DFT results

HfPdCuIn (F-43m) / DFT-PBEsol / bulk modulus 152 GPa
monoclinic dialuminum triselenide (Cc) / hybrid DFT (HSE06) / formation energy -0.99 eV per atom; vs experiment: formation enthalpy = -566.9 kJ/mol (monoclinic, 298.15 K)
1T-HfS2 (P-3m1) / G0W0@r2SCAN / electrons' onset of fast impact ionisation by G0W0 5.92 eV / calculated band gap by G0W0, as the ionisation rates use it 2.21 eV / holes' onset of fast impact ionisation by G0W0 4.1 eV / lifetime of electrons 15 eV above the conduction bottom by G0W0 0.57 fs; vs experiment: band gap = 2.0 eV (1T layered)
monoclinic indium gallium telluride InGa2Te3 (C2/m), temperature: 900, bands: hse06, doping: 19 / Boltzmann transport at a constant relaxation time (r2SCAN's bands fitted to HSE06's, with spin-orbit coupling) / Seebeck coefficient with 10¹⁹ holes per cm³ at 900 K from the bands alone 442 μV/K / conductivity mass with 10¹⁹ holes per cm³ at 900 K 0.82 mₑ / complexity factor with 10¹⁹ holes per cm³ at 900 K 1.4 / peak power factor with holes at 900 K for 10 fs 24.1 μW/(cm K²) / peak power factor with holes at 900 K for 10 fs along the best axis 35.1 μW/(cm K²) / ratio of the best axis's peak power factor with holes at 900 K to the worst axis's at that doping 3.6